First-principles data

DFT (r2SCAN) predicts that the (111) facet of L12 PtNi$_{3}$ in Pm$\bar{3}$m, no. 221 (6.3 Å thick layer) (remark: doubtful) has a D(E) averaged from about 0.2 eV below to about 0.2 eV above E$_{F}$ of 0.927 states/eV per atom and an electron spin polarization in an energy window around E$_{F}$ of -80.55 %.
DFT (PBEsol) gives LaMnFeIr$_{2}$As$_{12}$ in P$\bar{1}$, no. 2 (remark: doubtful: it includes the strain energy of another functional's geometry) an enthalpy of mixing ΔH$_{mix}$ from the C2/m end members LaMn$_{2}$Ir$_{2}$As$_{12}$ and LaFe$_{2}$Ir$_{2}$As$_{12}$ of -25.32 meV per atom.
DFT (PBE) gives the neutral point defect V$_{\mathrm{Bi}}$ (site 1 of 2) in a sheet of GeBi$_{2}$Te$_{4}$ (+1% equibiaxial in-plane strain on a 28-atom cell, with the pure elements as reservoirs) (remark: doubtful: it includes the strain energy of another functional's geometry) a formation energy E$_{f}$ of 1.3 eV.
DFT (LDA) predicts that the (100) surface of CeO2 in I41/amd (4.2 Å film) has an ionization potential (IP) of 5.7 eV. Measurements on CeO2 (Fm-3m) find an ionisation energy of 8.1 eV (film, (100) face, photoelectron spectroscopy).
DFT (PBEsol) predicts that the (100) facet of Li$_{2}$Sn$_{5}$ in P4/mbm, no. 127 (5.1 Å thick layer) has a workfunction of 3.9 eV.
PBEsol+D3(BJ) predicts that Na$_{2}$MgSeS in I2$_{1}$2$_{1}$2$_{1}$, no. 24 has an electron band mass of 0.26 m0.
PET-OMat-S (machine-learned potential) predicts that WMo2AlN4 in Cm has a Hill-averaged shear modulus G$_{H}$ of 53.45 GPa and an isotropic Young's modulus in the Voigt–Reuss–Hill (VRH) scheme of 132.6 GPa.
DFT (PBEsol) predicts that orthorhombic PdSn has a volume per atom of 19 A^3/atom. Measurements on PdSn (Pnma) find a volume of 18.74 Å³/atom (diffraction).
SevenNet-0 (machine-learned potential) predicts that the (001) facet of Al$_{4}$SiO$_{8}$ in C2/m, no. 12 (22.3 Å thick layer) has a surface energy per unit area of 1.6 J m⁻².
rev-vdW-DF2 predicts that the point defect P$_{\mathrm{Se}}$ (site 2 of 2) in ordered WS$_{0.5}$SeTe$_{0.5}$ in P3m1, no. 156 (5.56% P doping) (remark: doubtful: the moment doesn't fit the electron count, so bands are partly filled on this k-mesh) has a total spin moment m$_{s}$ of the cell of 0.780 μB and a largest atomic spin magnetic moment of 0.099 μB.
DFT (PBE) predicts that KAg3Se2 in C2/m has a shortest interatomic contact of 2.625 Å.
DFT (PBE) gives In3PbAl8 in P-3m1 a D(E) averaged from about 0.4 eV below to about 0.4 eV above E$_{F}$ of 0.453 states/eV per atom.
WC gives the neutral point defect Ni$_{\mathrm{Si}}$ (10-fold site) in CoNiSi$_{4}$ in R$\bar{3}$m, no. 166 (24-atom supercell, referenced to the pure elements) (remark: doubtful: it includes the strain energy of another functional's geometry) a formation energy E$_{f}$ of 1.1 eV.
DFT (PBEsol) gives a (001) film of ZrO$_{2}$ (roughly 8 Å in thickness, outermost Zr sites occupied by Hf) an ionization potential (IP) of 5.4 eV.
DFT (r2SCAN) predicts that the (001) facet of ZrSi$_{2}$ in Cmcm, no. 63 (7.3 Å thick layer) (remark: doubtful: it includes the strain energy of another functional's geometry) has a surface energy per unit area of 1.6 J m⁻².
PET-OMat-S+D3(BJ) (machine-learned potential) predicts that RuNiSi2 in P21 has a formation energy per atom of -0.7 eV/atom.
DFT (PBE) gives In$_{6}$SbAs$_{2}$P$_{3}$ in P31m, no. 157 a formation energy per atom of -0.2 eV/atom.
DFT (PBEsol) gives the (010) facet of α-Bi$_{2}$O$_{3}$ (4.0 Å thick layer) a theoretical bandgap of 3.1 eV. As measured, bulk Bi2O3 (P21/c) has a band gap of 2.8 eV (approximate).
WC gives B2 CoFe in Pm-3m a net magnetization of 2.3 μB per atom. When it is measured, the saturation moment per atom is 2.4 μB (nearly complete atomic order).
HSEsol gives ordered Zr$_{0.5}$Ti$_{0.5}$Sn$_{0.5}$Si$_{0.5}$O$_{4}$ in I$\bar{4}$m2, no. 119 (remark: doubtful: it includes the strain energy of another functional's geometry) an enthalpy of mixing ΔH$_{mix}$ from the I$\bar{4}$m2 end members Zr$_{2}$SnSiO$_{8}$ and Ti$_{2}$SnSiO$_{8}$ of 42.30 meV per atom.
PBE+D3(BJ) predicts that a sheet of BiVS$_{2}$Se$_{2}$ in Pm, no. 6 (2-layer stack) (remark: doubtful) has a D(E) averaged from about 0.2 eV below to about 0.2 eV above E$_{F}$ of 0.242 states/eV per atom.
DFT (PBEsol) predicts that the point defect Br$_{\mathrm{S}}$ in SrS$_{2}$ in I4/mcm, no. 140 (substitution level 1/16) (remark: doubtful) has a total spin moment m$_{s}$ of the cell of 0.263 μB and a largest atomic spin magnetic moment of 0.104 μB.
DFT (r2SCAN) predicts that the (010) facet of Ga$_{2}$AlAs$_{3}$ in Imm2, no. 44 (6.0 Å thick layer) has an ionization potential (IP) of 5.5 eV.
HSE06@PBE predicts that the neutral point defect V$_{\mathrm{Ge}}$ (site 1 of 2) in a sheet of GeAsSe (24-atom supercell) has an electron affinity of 4.1 eV.
SevenNet-0+D3(BJ) (machine-learned potential) gives the (100) facet of Sr$_{2}$HfSnO$_{6}$ in I4/m, no. 87 (11.5 Å thick layer) a surface energy per unit area of 1.4 J m⁻².
DFT (PBEsol) predicts that Y3In3GaAlN8 in C222 (remark: doubtful) has a m$_{h}$* (harmonic average over directions) of 0.637 m0.
DFT (PBEsol) gives the (110) facet of CsCl-type TiOs (6.5 Å thick layer) a workfunction of 4.8 eV.
DFT (r2SCAN) predicts that the (11$\bar{2}$0) facet of Al$_{3}$P$_{2}$As in P3m1, no. 156 (5.9 Å thick layer) (remark: doubtful: it includes the strain energy of another functional's geometry) has a surface energy per unit area of 1.0 J m⁻².
PBE+U gives HfGeO$_{4}$ in Cmmm, no. 65 an electron band mass of 0.32 m0.
DFT (PBEsol) gives the (10$\bar{1}$1) facet of SnGe$_{2}$ in P$\bar{3}$m1, no. 164 (6.9 Å film with H-terminated surfaces) an ionization potential (IP) of 4.6 eV.
RPBE gives Li2Pd2PtSN8 in C2/m (remark: doubtful: it includes the strain energy of another functional's geometry) a formation energy per atom of 0.9 eV/atom.
PW91 predicts that the neutral point defect V$_{\mathrm{N}}$ (site 1 of 4) in ordered Si$_{0.5}$Ge$_{1.5}$N$_{2}$O in P1, no. 1 (30-atom supercell) (remark: doubtful) has a theoretical ε(lowest unoccupied) − ε(highest occupied) of 0.347 eV.